Simulation summary

Compound  Space group  System  experimental value  Method  Remark  Result
ZnSiN2  R3m  biaxial ε∥ = -0.5%, (10-10) plane  -  rev-vdW-DF2  -  calculated band gap 0.66 eV
Zr3SSeTe4  P3m1  -  -  rVV10  -  elastic constant C33 41.76 GPa; elastic constant C44 11.65 GPa; Poisson's ratio (Hill average) 0.248
Ru2Cu2Co  Immm  -  -  DFT (PBEsol)  without LO-TO splitting  top optical phonon 253 cm⁻¹
Ca2N2F  C2/c  lattice parameters set to Ba2N2F values  -  DFT (PBEsol)  without LO-TO splitting  top optical phonon 1181 cm⁻¹
KClF6  R-3  +0.75% uniaxial strain along [11-20]  -  DFT (LDA)  -  energy relative to the unstrained cell 0.101 meV/atom; uniaxial stress, positive in tension 0.319 GPa
AlNbO4  Pnc2  under uniaxial strain of +2.4% in the [100] direction  -  SevenNet-0 (machine-learned potential)  -  volume 10.6 Å³ per atom
rutile-type IrO2  -  under uniaxial strain of +3% in the [001] direction  -  DFT (PBEsol)  -  density of states within about 0.2 eV of the Fermi level 0.475 states/eV per atom; Drude plasma energy (mean over directions) 3.890 eV; Drude plasma energy (in the basal plane) 4.148 eV; Drude plasma energy (along c) 3.315 eV; resistivity times mean free path, ρλ (mean over directions) 11.99 10⁻¹⁶ Ω m²; resistivity times mean free path, ρλ (in the basal plane) 10.96 10⁻¹⁶ Ω m²
TaWTiRu  F-43m  -  -  DFT (PBEsol)  without LO-TO splitting  top optical phonon 290 cm⁻¹
MgPbF6  R-3  -  a = 5.25, c = 13.96 Å  DFT (r2SCAN)  -  lattice constant c 14.16 Å; density 5.220 g/cm³; mean distance to the nearest neighbour 1.994 Å
SrCaAu2As2  Imm2  -  -  SevenNet-l3i5 (machine-learned potential)  doubtful: the cell and its end members may not have kept one structure  energy of mixing from SrAuAs and CaAuAs in the P63/mmc structure 4.580 meV/atom
Cd6HgS6Se  R3m  -  -  PET-OMat-S (machine-learned potential)  -  shear modulus (Hill average) 17.22 GPa; Young's modulus (Hill average) 46.44 GPa; elastic constant C11 79.31 GPa; elastic constant C12 39.17 GPa; elastic constant C13 34.50 GPa; elastic constant C33 85.17 GPa
MgCd3S2Se2  R3m  lattice parameters set to MgPb3S2Se2 values  -  MACE-MPA-0 (machine-learned potential)  -  lowest optical phonon at the zone centre (negative if imaginary) -49.73 cm⁻¹
KICl2  R-3m  -  KICl2 (P21/c): volume = 33.47 Å³/atom (diffraction)  DFT (LDA)  -  volume 28.4 Å³ per atom
Ag2SbGaO4  P-3m1  -  -  DFT (r2SCAN)  -  density 6.930 g/cm³; mean distance to the nearest neighbour 2.100 Å; lattice constant a 3.168 Å; lattice constant c 12.99 Å; mean distance from the Sb site to its 6 nearest neighbours 2.283 Å
TiGeO4  I-4m2  -  -  DD-r2SCANH  -  calculated band gap 4.52 eV
VTaO5  C2/c  -  -  PET-OMAD-S (machine-learned potential)  -  lowest optical phonon at the zone centre (negative if imaginary) 40.13 cm⁻¹